DFT results

Formula & Symmetry & System & Functional & Remark & Result & experiment \\
\hline
LaY3As4 (lanthanum yttrium arsenide) & Cmmm & - & PET-OMat-S (machine-learned potential) & without LO-TO splitting & maximum zone-center phonon frequency (no LO-TO splitting) 191 1/cm & - \\
Li5HF4 & R-3m & - & SG4 & - & lowest optical phonon frequency at Γ (imaginary shown as negative) 110.1 1/cm; average electronic part of the relative permittivity 2.377; mean long-wavelength refractive index 1.542; signed birefringence (n_ε − n_ω) -0.052 & - \\
MgGa2Se2S2 & C2 & - & DFT (LDA) & doubtful & hole eff. mass (directional harmonic avg.) 0.424 m_0 & - \\
Tl3VO4 (thallium vanadium oxide) & Imm2 & - & DFT (LDA) & - & calculated smallest valence-to-conduction band gap at the same k-point 2.409 eV & - \\
Ga4As3Bi & Amm2 & Imm2 order & SevenNet-0 (machine-learned potential) & - & ΔE_f -0.2 eV/atom & - \\
CdSn2O2Cl2 & C2/m & - & hybrid DFT (HSE06) & - & calculated smallest valence-to-conduction band gap at the same k-point 3.093 eV & - \\
Cu2HgSnS3Te & Cm & - & hybrid DFT (HSE06) & doubtful & calculated smallest valence-to-conduction band gap at the same k-point 0.530 eV & - \\
SiCl2F3Br & Cmce & at 0.5 GPa & HSE12s+SOC & - & CBM effective mass 2.12 m_0 & - \\
Gd3S2F4 & I4/mmm & +3% uniaxial strain along [001], other dimensions held & HSEsol & - & DOS within ~0.2 eV of E_F 0.146 states/eV per atom; spin polarisation in the vicinity of the Fermi level 50.37 %; maximum site-projected spin moment 7.029 Bohr magnetons; ΔE vs. the undeformed cell 6.282 meV/atom; uniaxial stress σ (positive in tension) 3.929 GPa & - \\
Li2InScSSe3 & P1 & on the lattice of Li2InAlSSe3 & DFT (r2SCAN) & - & CBM effective mass 0.79 m_0 & - \\
RaO (radium oxide) & F-43m & - & GAM & - & shear modulus (VRH average) 10.35 GPa; isotropic Young's modulus in the Voigt–Reuss–Hill (VRH) scheme 28.71 GPa; E − E_rocksalt 7.64 meV/atom; Poisson's ratio (Voigt–Reuss–Hill average) 0.387; aggregate compressional wave velocity V_P 2.893 km s⁻¹ & - \\
Ag2CdSnSSe3 & Amm2 & - & WC & - & DOS within ~0.4 eV of E_F 0.316 states/eV per atom & - \\
Ga2Al3BAs6 & Cm & +1.2% biaxial strain in the (010) plane & DFT (r2SCAN) & - & mean atomic volume 22 A^3/atom & - \\
CrBi4Te7 (chromium bismuth telluride) & C2/m & +0.8% biaxial strain in the (010) plane & DFT (r2SCAN) & - & DOS within ~0.4 eV of E_F 0.170 states/eV per atom; spin polarisation in the vicinity of the Fermi level 85.03 %; maximum site-projected spin moment 3.840 Bohr magnetons; ΔE vs. the undeformed cell 0.621 meV/atom; average in-plane normal stress (+ tensile, − compressive) 0.346 GPa & - \\
Cu2CdSnS3Se & P1 & - & DFT (r2SCAN) & - & calculated density 5.032 g/cm³; mean nearest-neighbour (NN) spacing 2.364 Å & - \\
vacancy-ordered double perovskite Cs2TeI6 & - & - & DFT-PBEsol & without LO-TO splitting & maximum zone-center phonon frequency (no LO-TO splitting) 161 1/cm & - \\
Fe7Ga intermetallic & I4/mmm & - & HSEsol & - & DOS within ~0.2 eV of E_F 0.384 states/eV per atom; spin polarisation in the vicinity of the Fermi level -41.36 %; maximum site-projected spin moment 3.061 Bohr magnetons & - \\
BaPb2Te3 (barium lead telluride) & P-3m1 & -0.5% biaxial strain in the (0001) plane & rMS-RPBEl & - & CBM effective mass 0.20 m_0 & - \\
Sr3Ta2TiO9 & P-3m1 & -0.8% uniaxial strain along [11-20] & mBEEF & - & DOS within ~0.4 eV of E_F 0.231 states/eV per atom; ΔE vs. the undeformed cell 0.693 meV/atom; uniaxial stress σ (positive in tension) -1.924 GPa & - \\
NaIn2LaP2 (sodium indium lanthanum phosphide) & P-3m1 & - & DFT (r2SCAN) & - & mean atomic volume 23 A^3/atom & - \\
Pb6S2SeTe3 & Pmmm & - & r2SCAN+rVV10 & doubtful: the gap is so narrow that the bands may be inverted & hole eff. mass (directional harmonic avg.) 0.095 m_0 & - \\
NiPdIn2 intermetallic & Pmm2 & - & HSE12s & - & DOS within ~0.4 eV of E_F 0.276 states/eV per atom & - \\
Ga2AlB2As5 & Imm2 & - & MACE-MPA-0 (machine-learned potential) & - & ΔE_f -0.1 eV/atom & - \\
Ag2CdSiSe3Te & Cm & at 1 GPa & r2SCAN-L & - & CBM effective mass 0.11 m_0 & - \\
fluorite-type PtSn2 & Fm-3m & +0.75% biaxial strain in the (111) plane & PET-OMat-S (machine-learned potential) & - & ΔE vs. the undeformed cell -0.005 meV/atom; average in-plane normal stress (+ tensile, − compressive) 0.084 GPa & - \\
USb2 (uranium antimonide) & P4/nmm & - & DFT-PBEsol & not the ground state & mean atomic volume 26 A^3/atom & volume 26.59 Å³/atom (diffraction) \\
Re4S2Te3Se3 & Pm & - & rVV10 & - & bulk modulus K 50 GPa & - \\
PdPtSi2S6 & Cm & - & HSE12 & - & calculated band gap 2.7 eV & - \\
Fe2Ni9Sn intermetallic & P4/mmm & - & MACE-MPA-0 (machine-learned potential) & without LO-TO splitting & maximum zone-center phonon frequency (no LO-TO splitting) 260 1/cm & - \\
BaAu2SnSeO3 & P1 & - & SevenNet-0 (machine-learned potential) & - & shear modulus (VRH average) 10.36 GPa; isotropic Young's modulus in the Voigt–Reuss–Hill (VRH) scheme 27.27 GPa; Poisson's ratio (Voigt–Reuss–Hill average) 0.316; aggregate compressional wave velocity V_P 2.302 km s⁻¹; polycrystalline transverse sound velocity 1.193 km s⁻¹; elastic-constant Debye temperature T_D 141.5 K & - \\
Hf5Se4 (hafnium selenide) & I4/m & on the lattice of Hf5Te4 & DFT (r2SCAN) & - & DOS within ~0.2 eV of E_F 0.638 states/eV per atom & - \\
Sc4Ag2LiAl intermetallic & R-3m & - & MS-PBEl & - & DOS within ~0.2 eV of E_F 0.838 states/eV per atom & - \\